PBE gives CFeO2Sr [#123] (uniaxial [001] strain of -0.75%) a lattice constant a of 4.054 Å, a lattice constant c of 3.621 Å, a density of 5.232 g/cm³, a mean distance to the nearest neighbour of 2.078 Å, a shortest distance from Sr to its first shell of neighbours of 2.718 Å and a longest distance from Sr to its first shell of neighbours of 2.867 Å.
r2SCAN predicts that CuPt-ordered AlAs2Ga [#160] (at 1 GPa) has a lattice constant a of 3.994 Å, a lattice constant c of 19.56 Å, a density of 4.544 g/cm³, a mean distance to the nearest neighbour of 2.445 Å, a shortest distance from Ga to its first shell of neighbours of 2.447 Å and a longest distance from Ga to its first shell of neighbours of 2.449 Å.
PBE gives As5Ga4In [#160] (uniaxial [1-100] strain of -0.8%) a lattice constant a of 4.106 Å, a lattice constant c of 50.71 Å, a density of 5.143 g/cm³, a mean distance to the nearest neighbour of 2.501 Å, a shortest distance from Ga to its first shell of neighbours of 2.479 Å and a longest distance from Ga to its first shell of neighbours of 2.514 Å.
r2SCAN predicts that NbO6PbSr2 [#123] has a lattice constant a of 4.176 Å, a lattice constant c of 8.454 Å, a density of 6.435 g/cm³, a mean distance to the nearest neighbour of 2.212 Å and a shortest distance from Pb to another atom of 2.088 Å.
PBEsol gives Hf2O6Ti [#139] (at 16 GPa) a lattice constant a of 3.445 Å, a lattice constant c of 14.62 Å, a density of 9.587 g/cm³, a mean distance to the nearest neighbour of 2.099 Å, a shortest distance from Ti to its first shell of neighbours of 2.078 Å and a longest distance from Ti to its first shell of neighbours of 2.078 Å.
PBEsol gives TiO2 [Pnma] (+4.5% biaxial strain in the (010) plane) a lattice constant a of 6.180 Å, a lattice constant b of 3.589 Å, a lattice constant c of 9.435 Å, a density of 2.535 g/cm³, a mean distance to the nearest neighbour of 1.841 Å and a shortest distance from O to its first shell of neighbours of 1.805 Å. In the lab, unstrained TiO2 (phase not stated) shows a density of 4.23 g/cm³ (fully dense).
PBE predicts that LiCo6P4 [P-6m2] (-3% biaxial strain in the (11-20) plane) has a lattice constant a of 6.430 Å, a lattice constant c of 3.230 Å, a density of 6.776 g/cm³, a mean distance to the nearest neighbour of 2.213 Å, a shortest distance from Co to its first shell of neighbours of 2.124 Å and a longest distance from Co to its first shell of neighbours of 2.634 Å.
PBE gives Co8Nb3Ti [#115] a lattice constant a of 4.743 Å, a lattice constant c of 6.710 Å, a density of 8.780 g/cm³, a mean distance to the nearest neighbour of 2.497 Å, a shortest distance from Ti to its first shell of neighbours of 2.776 Å and a longest distance from Ti to its first shell of neighbours of 2.891 Å.
r2SCAN gives Ag2CuSn [#156] (at 6 GPa) a lattice constant a of 3.002 Å, a lattice constant c of 26.32 Å, a density of 9.652 g/cm³, a mean distance to the nearest neighbour of 2.705 Å, a shortest distance from Sn to its first shell of neighbours of 2.702 Å and a longest distance from Sn to its first shell of neighbours of 3.018 Å.
r2SCAN+D3(BJ) gives MoReS4 [Pm] (-0.5% uniaxial strain along [100]) a lattice constant a of 5.496 Å, a lattice constant b of 3.154 Å, a lattice constant c of 6.388 Å, a density of 6.425 g/cm³, a mean distance to the nearest neighbour of 2.380 Å and a shortest distance from S to its first shell of neighbours of 2.360 Å.
PBE predicts that CaGaGeH [P3m1] has a lattice constant a of 4.166 Å, a lattice constant c of 4.812 Å and a density of 4.213 g/cm³. Experimentally, it has a = 4.151, c = 4.8 Å (diffraction).
PBEsol gives La2MnNiS6 [#225] (at 5 GPa) a lattice constant a of 8.896 Å, a density of 5.507 g/cm³, a mean distance to the nearest neighbour of 2.398 Å, a shortest distance from Ni to its first shell of neighbours of 2.206 Å, a longest distance from Ni to its first shell of neighbours of 2.206 Å and a change in volume of -4.411 %.
LDA gives GeIrPdSi [#6] (+2.4% biaxial strain parallel to (100)) a lattice constant a of 5.386 Å, a lattice constant b of 3.609 Å, a lattice constant c of 6.229 Å, a density of 10.95 g/cm³, a mean distance to the nearest neighbour of 2.430 Å and a shortest distance from Pd to its first shell of neighbours of 2.425 Å.
r2SCAN gives Al2NP [#160] a lattice constant a of 3.461 Å, a lattice constant c of 17.38 Å, a density of 2.734 g/cm³ and a mean distance to the nearest neighbour of 2.027 Å.
PBE predicts that GePt2Si [#26] (+2% biaxial strain parallel to (001)) has a lattice constant a of 3.770 Å, a lattice constant b of 6.212 Å, a lattice constant c of 5.631 Å, a density of 12.36 g/cm³, a mean distance to the nearest neighbour of 2.458 Å and a shortest distance from Pt to its first shell of neighbours of 2.405 Å.
PBE+U gives Na8Ni5O10 [#8] a lattice constant a of 8.350 Å, a lattice constant b of 13.87 Å, a lattice constant c of 5.685 Å and a β of the conventional cell of 111.8 °.
PBE gives CN5NbTa4W [#6] a lattice constant a of 5.212 Å, a lattice constant b of 2.913 Å, a lattice constant c of 9.123 Å, a density of 12.98 g/cm³, a mean distance to the nearest neighbour of 2.078 Å and a β of the conventional cell of 90.00 °.
PBE predicts that Ga5As4Sb [R3m] has a lattice constant a of 4.134 Å, a lattice constant c of 50.65 Å, a density of 5.118 g/cm³, a mean distance to the nearest neighbour of 2.504 Å, a shortest distance from As to its first shell of neighbours of 2.479 Å and a longest distance from As to its first shell of neighbours of 2.519 Å.
LDA predicts that NiO6Ta2 [#136] (magnetic moments reversed on every other (001) plane) has a lattice constant a of 4.682 Å, a lattice constant c of 8.952 Å, a density of 8.742 g/cm³ and a mean distance to the nearest neighbour of 1.975 Å. In experiments on NiO6Ta2 (tri-rutile, P42/mnm), a = 4.722, c = 9.15 Å (powder, diffraction).
r2SCAN gives Ge2Pd2Ru3Si3 [#65] (at 3 GPa) a lattice constant a of 4.219 Å, a lattice constant b of 21.30 Å, a lattice constant c of 2.963 Å, a density of 9.295 g/cm³, a mean distance to the nearest neighbour of 2.560 Å and a shortest distance from Si to its first shell of neighbours of 2.556 Å.
PBE+D3(BJ) gives bismoclite (BiClO) (at 6 GPa) a lattice constant a of 3.847 Å, a lattice constant c of 6.979 Å, a density of 8.374 g/cm³, a mean distance to the nearest neighbour of 2.534 Å, a shortest distance from O to its first shell of neighbours of 2.302 Å and a longest distance from O to its first shell of neighbours of 2.302 Å. Experiment gives BiClO (PbFCl type, P4/nmm) at ambient pressure a = 3.891, c = 7.369 Å (299 K). Experiment gives BiClO (tetragonal, P4/nmm) at ambient pressure a density of 7.72 g/cm³ (298 K).
PBE predicts that Fe10Mo2Tm [#71] has a lattice constant a of 4.714 Å, a lattice constant b of 8.482 Å and a lattice constant c of 8.538 Å.
rev-vdW-DF2 predicts that MoSeTe [#187] has a lattice constant a of 3.422 Å, a lattice constant c of 13.59 Å, a density of 7.289 g/cm³, a mean distance to the nearest neighbour of 2.642 Å, a shortest distance from Mo to its first shell of neighbours of 2.565 Å and a longest distance from Mo to its first shell of neighbours of 2.719 Å.
PBEsol gives O5PW [#62] (uniaxial [010] strain of +1%) a lattice constant a of 11.21 Å, a lattice constant b of 5.377 Å, a lattice constant c of 6.608 Å, a density of 4.917 g/cm³, a mean distance to the nearest neighbour of 1.626 Å and a shortest distance from O to its first shell of neighbours of 1.525 Å. Measurements on O5PW (Pnma) find a = 11.188, b = 5.228, c = 6.558 Å (single crystal, single-crystal X-ray diffraction at room temperature, on the paper's own axes).
PBEsol predicts that BaPbTi2O6 [P4/mmm] has a lattice constant a of 3.949 Å, a lattice constant c of 7.886 Å, a density of 7.243 g/cm³, a mean distance to the nearest neighbour of 2.130 Å, a shortest distance from Ti to its first shell of neighbours of 1.948 Å and a longest distance from Ti to its first shell of neighbours of 1.995 Å.
LDA predicts that Y2NF2Br [P-6m2] has a lattice constant a of 3.870 Å, a lattice constant c of 15.36 Å, a density of 5.165 g/cm³ and a mean distance to the nearest neighbour of 2.341 Å.
r2SCAN gives KLaO6Sn2 [#123] (+3% biaxial strain parallel to (001)) a lattice constant a of 4.176 Å, a lattice constant c of 8.035 Å, a density of 6.060 g/cm³, a mean distance to the nearest neighbour of 2.210 Å, a shortest distance from O to its first shell of neighbours of 1.991 Å and a longest distance from O to its first shell of neighbours of 2.106 Å.
PBEsol gives Mg3Si2Y [#191] a lattice constant a of 5.713 Å, a lattice constant c of 4.282 Å, a density of 2.991 g/cm³, a mean distance to the nearest neighbour of 2.802 Å, a shortest distance from Mg to its first shell of neighbours of 2.703 Å and a longest distance from Mg to its first shell of neighbours of 2.856 Å.
PBE gives Hg5Sn [#155] (uniaxial [0001] strain of +3%) a lattice constant a of 5.817 Å, a lattice constant c of 16.40 Å, a density of 11.62 g/cm³, a mean distance to the nearest neighbour of 3.315 Å, a shortest distance from Hg to its first shell of neighbours of 3.309 Å and a longest distance from Hg to its first shell of neighbours of 3.412 Å.
PBEsol gives 27R-CSi (uniaxial [1-100] strain of +2.4%) a lattice constant a of 3.130 Å, a lattice constant c of 67.85 Å, a density of 3.169 g/cm³, a mean distance to the nearest neighbour of 1.891 Å, a shortest distance from Si to its first shell of neighbours of 1.890 Å and a longest distance from Si to its first shell of neighbours of 1.912 Å. In the lab, unstrained CSi (27R, R3m) shows a = 3.08, c = 68 Å and a density of 3.21 g/cm³.
PBEsol predicts that NiPtV [#15] (-1.2% biaxial strain parallel to (001)) has a lattice constant a of 4.455 Å, a lattice constant b of 7.785 Å, a lattice constant c of 4.583 Å, a density of 13.55 g/cm³, a mean distance to the nearest neighbour of 2.553 Å and a shortest distance from Pt to its first shell of neighbours of 2.548 Å.
PBEsol gives Al3Ga3N4P2 [#8] (-2.4% biaxial strain parallel to (001)) a lattice constant a of 11.98 Å, a lattice constant b of 3.283 Å, a lattice constant c of 8.285 Å, a density of 4.318 g/cm³, a mean distance to the nearest neighbour of 1.979 Å and a shortest distance from Al to its first shell of neighbours of 1.876 Å.